Calculated properties

Compound & Space group & Method & Mean atomic volume [Å^3/atom] & experiment \\
\hline
KCaScF6 & P-6 & PET-MAD-S 1.6 (machine-learned potential) & 12 & - \\
Al2ScB2N5 & #44 & LDA & 9 & - \\
RbGeP & R3m & PBEsol & 26 & - \\
γ-CsPbI3 & Pnma & CHGNet 0.3.0+D3(BJ) (machine-learned potential) & 44 & volume = 44.51 Å³/atom (295 K, diffraction) \\